[HSE06] cubic perovskite MnKCl3, under 2 GPa pressure: cell parameter a = 4.954 angstrom, theoretical density = 2.738 g/cm3, average distance from each atom to its closest neighbor = 2.682 angstrom, shortest Cl–neighbor distance in the first coordination shell = 2.477 angstrom, longest center-to-vertex distance in the Cl coordination polyhedron = 2.477 angstrom, volumetric strain = -5.067 % [experiment: MnKCl3 (tetragonal perovskite) at ambient pressure: density = 2.67 g/cm³ (flotation in toluene)]
[WC] rhombohedral PbRb2Se2O8 [R-3m, no. 166]: average electron effective mass = 0.61 m0
[HSE06] MgBi2O4 [C2/m], at 1.5 GPa: calculated band gap = 2.79 eV
[TPSS] orthorhombic Ta-Rh-Pt compound Ta2RhPt [Cmmm, no. 65] (remark: doubtful: it includes the strain energy of another functional's geometry): enthalpy of formation = -0.56 eV/atom
[MACE-MPA-0 (machine-learned potential)] trigonal Fe-Co-Pt compound FeCo9Pt2 [P3m1, no. 156], (11-20) in-plane biaxial strain of +1%: strain energy = 2.666 meV per atom, average in-plane stress (tensile positive) = 3.496 GPa
[PBEsol] tetragonal Nb-Mo-Ti compound NbMoTi6 [P4/mmm, no. 123] (remark: doubtful: the cell is unstable against strain in DFT): elastic stiffness coefficient c11 = 137.1 GPa, elastic stiffness coefficient c12 = 153.6 GPa, elastic stiffness coefficient c13 = 115.9 GPa, elastic stiffness coefficient c33 = 207.8 GPa, elastic stiffness coefficient c44 = 26.92 GPa
[HSE06+D3] monoclinic MgGeO3 [P2_1/m, no. 11]: mean atomic volume = 12.1 Å3/atom [experiment: MgGeO3 (C2/c): volume = 10.88 Å³/atom (293 K, diffraction)]
[r2SCAN] hexagonal CoGe (cobalt germanide) [P6_3/mmc, no. 194], B4-type starting model: theoretical density = 6.822 g/cm3, average distance from each atom to its closest neighbor = 2.300 angstrom, cell parameter a = 4.009 angstrom, c = 4.601 angstrom, shortest Co nearest-neighbor distance = 2.300 angstrom [experiment: CoGe (Ni3Sn4 type, C2/m): density = 8.24 g/cm³ (pycnometric)]
[OFR2] tetragonal In5CuS4Se4 [P-42m, no. 111]: mean atomic volume = 25.6 Å3/atom
[MS-PBEl] tetragonal Co-Ni-Ga compound Co4Ni3Ga [I4/mmm, no. 139]: net spin moment = 1.06 μ_B/atom
[SevenNet-l3i5 (machine-learned potential)] tetragonal Hf-Ga compound Hf3Ga2 [P4/mbm, no. 127]: elastic stiffness coefficient c44 = 44.78 GPa, Hill-averaged Poisson ratio = 0.367, polycrystalline P-wave velocity = 3.928 km s⁻¹, shear sound speed (polycrystalline) = 1.799 km s⁻¹, Debye temperature derived from elastic moduli = 224.6 K
[HSE06] monoclinic HfSn2NbS8 (hafnium tin niobium sulfide) [C2/m, no. 12]: density of states within about 0.4 eV of the Fermi energy = 0.213 states/eV per atom
[PET-OMAD-S (machine-learned potential)] monoclinic ScSbS2 [C2/c, no. 15]: mean atomic volume = 22.9 Å3/atom
[LDA] triclinic NiTa2Cl12 (nickel tantalum chloride) [P-1, no. 2], uniaxial [100] strain of -3.6%: net spin moment = 0.13 μ_B/atom
[r2SCAN] hexagonal Mo2AlN (molybdenum aluminum nitride) [P6_3/mmc, no. 194] (remark: doubtful: it includes the strain energy of another functional's geometry): enthalpy of formation = -0.28 eV/atom
[MACE-MPA-0 (machine-learned potential)] Ti4Si2CN [P-3m1]: lowest ω_opt(Γ) (< 0 if imaginary) = 111.8 cm⁻¹
[HSE06+D3] orthorhombic PN2F5 [Immm, no. 71]: calculated band gap = 9.21 eV
[PBEsol] Cu3Se2 [R32]: density of states within about 0.2 eV of the Fermi energy = 0.809 states/eV per atom, Voigt–Reuss–Hill shear modulus = 22.95 GPa, Young's modulus (Voigt–Reuss–Hill average) = 63.19 GPa, elastic stiffness coefficient c11 = 121.3 GPa, elastic stiffness coefficient c12 = 66.39 GPa, elastic stiffness coefficient c13 = 71.00 GPa
[r2SCAN] tetragonal Zr-Pt-Au compound Zr5Pt4Au [P4/mmm, no. 123]: density of states within about 0.2 eV of the Fermi energy = 0.922 states/eV per atom
[r2SCAN] triclinic Cd2Zn2HgSTe4 [P1, no. 1], P1-type order, 50% pairs of dissimilar atoms: mean atomic volume = 30.3 Å3/atom
[PET-MAD-S 1.6 (machine-learned potential)] rhombohedral Ni-Au-Sn compound Ni2AuSn4 [R-3m, no. 166], (11-20) in-plane biaxial strain of +3.6%: strain energy = 21.97 meV per atom, average in-plane stress (tensile positive) = 4.621 GPa
[r2SCAN] hexagonal Na2TaVS4 (sodium tantalum vanadium sulfide) [P-62m, no. 189]: hole effective mass (harmonic mean over directions) = 1.382 m0, total-energy difference E − E(ordered P-6m2) = -2.885 meV per atom
[PBEsol] CsRbK2Sr4Bi4 [I4mm], +1.6% biaxial strain in the (001) plane, other dimensions held: calculated direct gap E_g,dir = 0.667 eV
[PBEsol] Pt5Pd3 [R-3m]: density of states within about 0.2 eV of the Fermi energy = 1.924 states/eV per atom
[r2SCAN] Co2TiSi2 [I4/mmm]: enthalpy of formation = -0.56 eV/atom
[HSE06] trigonal Co-Cu-Al compound CoCuAl [P3m1, no. 156] (remark: doubtful): mean atomic volume = 13.2 Å3/atom
[PBEsol] rhombohedral Sc2Al2GaN5 (scandium aluminum gallium nitride) [R-3m, no. 166]: K_0 = 232 GPa
[MACE-MPA-0 (machine-learned potential)] Zr2Ag [I4/mmm]: enthalpy of formation = -0.11 eV/atom
[r2SCAN] rhombohedral Na2HgMnCl6 (sodium mercury manganese chloride) [R3, no. 146], alternating spin-up and spin-down (0001) planes: net spin moment = 0.00 μ_B/atom
[B1WC] trigonal MoF6 (molybdenum fluoride) [P-31m, no. 162]: calculated direct gap E_g,dir = 5.690 eV
[MN15-L] Mg3NiAu2 [P4/mmm]: density of states within about 0.2 eV of the Fermi energy = 0.338 states/eV per atom
[r2SCAN] orthorhombic NiSi2P3 [Imm2, no. 44]: cell parameter a = 3.503 angstrom, unit-cell edge length b = 11.07 angstrom, c = 5.285 angstrom, theoretical density = 3.366 g/cm3, average distance from each atom to its closest neighbor = 2.207 angstrom, shortest Si–neighbor distance in the first coordination shell = 2.246 angstrom [experiment: a = 3.505, b = 11.071, c = 5.307 Å (X-ray diffraction, on the paper's own axes)]